Computed values

Pt2Au in C2/m, cell parameters taken from AuCu2; HSE06; calculated VBM–CBM gap: 0.00 eV
Zn2BeMnO4 in I-42m, -0.8% [110] uniaxial strain; HSE06; lowest zone-center optical phonon frequency (negative if imaginary): 153.7 cm-1
VSe in P6_3/mmc; PBEsol (remark: not the ground state); cell volume per atom: 16.6 Å³/atom; vs measured: volume = 16.59 Å³/atom (diffraction)
ZrNbMoN3 in P6322; r2SCAN; unit-cell edge length a: 5.124 Å; cell length c: 5.812 Å; crystallographic density D_x: 8.096 g/cm^3; avg. NN distance r_NN: 2.231 Å
Mg3CdHg2S6 in C2/m; AM05; calculated VBM–CBM gap: 1.56 eV
ordered In0.25Al0.75Sb0.25As0.75 in P3m1, biaxial ε_∥ = -3%, (10-10) plane; LDA; energy relative to the unstrained structure: 19.29 meV per atom; average of the two in-plane principal stresses (tension taken as positive): -4.115 GPa
Cu2GeS3 in Imm2; vdW-DF (remark: doubtful: it includes the strain energy of another functional's geometry); ΔE relative to Cmc21: -9.190 meV per atom
SnTa2Mg in P4/mmm; r2SCAN; cell volume per atom: 18.8 Å³/atom
NiSnO3 in R-3; PBEsol (remark: without LO-TO splitting); highest Γ-point phonon frequency: 581 cm-1
Al2SiTe in I-42d, +2.25% shear strain between [001] and [100]; PET-OMat-S (machine-learned potential); energy relative to the unstrained structure: 1.418 meV per atom; σ_shear: 0.774 GPa
ordered Sr0.5Ca0.5AuP in Imm2; PBEsol; E_form: -0.93 eV/atom
Sn2CdMg2Te5 in R3m; r2SCAN; orientationally averaged effective hole mass (harmonic average): 0.913 m0